Computed values

According to DFT (LDA), a neutral vacancy on the H sublattice (VH) in delta-TiH2 (48-atom simulation cell) has a density of states N(E) averaged over approximately EF ± 0.4 eV of 0.467 states/eV per atom.
At the DFT-PBEsol level, Sc2Al (P63/mmc) shows a density of states N(E) averaged over approximately EF ± 0.4 eV of 1.126 states/eV per atom.
According to r2SCAN+rVV10, substitutional Ge on the Si site (GeSi) (next to 4 Co) in Co2NiSi6 (P-3m1) (substitution level 1/24) has a density of states N(E) averaged over approximately EF ± 0.4 eV of 0.236 states/eV per atom.
According to DFT-PBE, a neutral O vacancy (next to 2 Ti) in Sr2TiNbO6 (P4/mmm) (30-atom cell) has a density of states N(E) averaged over approximately EF ± 0.4 eV of 0.305 states/eV per atom.
At the DFT-r2SCAN level, substitutional Cd on the Sn site (CdSn) in AgCu2Sn (P-6m2) (substitution level 1/8) shows a density of states N(E) averaged over approximately EF ± 0.4 eV of 0.375 states/eV per atom.
According to DFT-PBE, neutral Ti on the Zr site (TiZr) (site 2 of 2) in Zr2TiPtSi4 (Pm) (32-atom simulation cell) has a density of states N(E) averaged over approximately EF ± 0.4 eV of 0.561 states/eV per atom.
According to DFT-PBE, Mo2GaC MAX phase (P63/mmc) has a density of states N(E) averaged over approximately EF ± 0.4 eV of 0.574 states/eV per atom.
At the DFT-PBE level, a neutral Ir-on-Ti antisite in TiIrO4 (Cmmm) (24-atom cell) shows a density of states N(E) averaged over approximately EF ± 0.4 eV of 0.369 states/eV per atom.
At the DFT-PBEsol level, substitutional Se on the P site (SeP) (next to 3 Mn and 6 Ni) in MnNiP (P-62m) (Se doping level: 16.7%) shows a density of states N(E) averaged over approximately EF ± 0.4 eV of 0.689 states/eV per atom, a spin polarisation near the Fermi level of -40.52 %, a total spin magnetic moment of the cell of 13.04 μ_B and a largest local spin magnetic moment μ_spin of 2.264 μ_B.
At the DFT-PBE level, Ga substituting for Sn (site 2 of 2) in Ag5InSn2 (Pmm2) (25% Ga) shows a density of states N(E) averaged over approximately EF ± 0.4 eV of 0.309 states/eV per atom.
According to DFT-PBE, neutral Rh on the P site (RhP) in antifluorite Rh2P (24-atom simulation cell) has a density of states N(E) averaged over approximately EF ± 0.4 eV of 0.565 states/eV per atom.
At the DFT-r2SCAN level, neutral Pt on the Pd site (PtPd) (site 1 of 3) in PdPtGe (P1) (27-atom simulation cell) shows a density of states N(E) averaged over approximately EF ± 0.4 eV of 0.216 states/eV per atom.
According to optB88-vdW, LaRu3Si2 (P6/mmm) has a density of states N(E) averaged over approximately EF ± 0.4 eV of 0.830 states/eV per atom.
At the optB88-vdW level, W substituting for Ta in TaMoSe4 (P-6m2) (1 in 4) (remark: doubtful) shows a density of states N(E) averaged over approximately EF ± 0.4 eV of 0.305 states/eV per atom.
At the DFT-PBE level, a neutral Si-on-Ti antisite in C54 TiSi2 (Fddd) (under -3% of biaxial strain in the (010) plane, 36-atom cell) shows a density of states N(E) averaged over approximately EF ± 0.4 eV of 0.382 states/eV per atom.
At the DFT-PBEsol level, a two-dimensional (2D) nanosheet of TaSnSe4 shows a density of states N(E) averaged over approximately EF ± 0.4 eV of 0.342 states/eV per atom.
According to DFT-PBE, a neutral B interstitial in LiCaMg2 (P4/mmm) (32-atom cell) has a density of states N(E) averaged over approximately EF ± 0.4 eV of 0.611 states/eV per atom.
According to DFT-PBEsol, neutral Pt on the Al site (PtAl) (next to 6 Al, 3 Cu and 1 Pt) in Pt2CuAl6 (P-3m1) (36-atom simulation cell) has a density of states N(E) averaged over approximately EF ± 0.4 eV of 0.361 states/eV per atom.
At the DFT-PBE level, substitutional Ti on the Ta site (Ti_Ta) in TaVC2 (R-3m) (substitution level 1/7) shows a density of states N(E) averaged over approximately EF ± 0.4 eV of 0.416 states/eV per atom.
According to DFT-r2SCAN, a neutral Hf vacancy in HfNbCN (P-6m2) (32-atom cell) has a density of states N(E) averaged over approximately EF ± 0.4 eV of 0.240 states/eV per atom.
According to DFT-PBE, a neutral Rh-on-Co antisite in RhCoAl2 (P4/mmm) (32-atom cell) has a density of states N(E) averaged over approximately EF ± 0.4 eV of 0.345 states/eV per atom, a spin polarisation near the Fermi level of 17.03 %, a total spin magnetic moment of the cell of 1.808 μ_B and a largest local spin magnetic moment μ_spin of 0.370 μ_B.
At the r2SCAN+rVV10+SOC level, substitutional Cl on the S site (ClS) (site 3 of 4) in W2NbS4Se2 (Cm) (Cl doping level: 25%) (remark: doubtful: the average over energy may be far from the value at the Fermi level itself, and can even change the other way) shows a density of states N(E) averaged over approximately EF ± 0.4 eV of 0.020 states/eV per atom.
According to MS2, D023 HfAl3 has a density of states N(E) averaged over approximately EF ± 0.4 eV of 0.272 states/eV per atom.
According to DFT (LDA), Mn substituting for Co (6-fold site) in Co9S8 (Fm-3m) (1 in 18) has a density of states N(E) averaged over approximately EF ± 0.4 eV of 0.597 states/eV per atom.
At the DFT-PBEsol level, neutral Te on the Sn site (TeSn) (site 1 of 3) in ordered SnS1.25Te0.75 (Cm) (24-atom simulation cell) shows a density of states N(E) averaged over approximately EF ± 0.4 eV of 0.230 states/eV per atom.
At the DFT-PBEsol level, YCu (Pm-3m) shows a density of states N(E) averaged over approximately EF ± 0.4 eV of 0.704 states/eV per atom, a shear modulus (VRH average) of 36.67 GPa, a modulus of elasticity (Hill average) of 95.20 GPa, an elastic tensor component C11 of 122.2 GPa, an elastic tensor component C12 of 56.80 GPa and an elastic tensor component C44 of 39.60 GPa. As measured, YCu (Pm-3m) has a C11 of 113.4 GPa (300 K, experiment quoted from Morris et al. 2004), a C12 of 48.4 GPa (300 K, experiment quoted from Morris et al. 2004) and a C44 of 32.3 GPa (300 K, experiment quoted from Morris et al. 2004).
At the DFT-PBEsol level, a neutral vacancy on the Al sublattice (VAl) in MoSi2-type AlAu2 (I4/mmm) (27-atom simulation cell) shows a density of states N(E) averaged over approximately EF ± 0.4 eV of 0.286 states/eV per atom.
At the DFT (LDA) level, ullmannite-type PdSbTe shows a density of states N(E) averaged over approximately EF ± 0.4 eV of 0.447 states/eV per atom.
According to SCAN, RuPt2Al3 (P2/m) has a density of states N(E) averaged over approximately EF ± 0.4 eV of 0.285 states/eV per atom.
According to DFT-PBE, Pt4Al3Ge (R3) has a density of states N(E) averaged over approximately EF ± 0.4 eV of 0.238 states/eV per atom.
At the DFT-PBEsol level, a neutral vacancy on the B sublattice (VB) (site 1 of 2) in HfZr2MoB8 (Pmmm) (24-atom simulation cell) shows a density of states N(E) averaged over approximately EF ± 0.4 eV of 0.189 states/eV per atom.
According to WC, neutral Zr on the Mo site (ZrMo) in ZrMoN2 (P-6m2) (36-atom simulation cell) has a density of states N(E) averaged over approximately EF ± 0.4 eV of 0.248 states/eV per atom.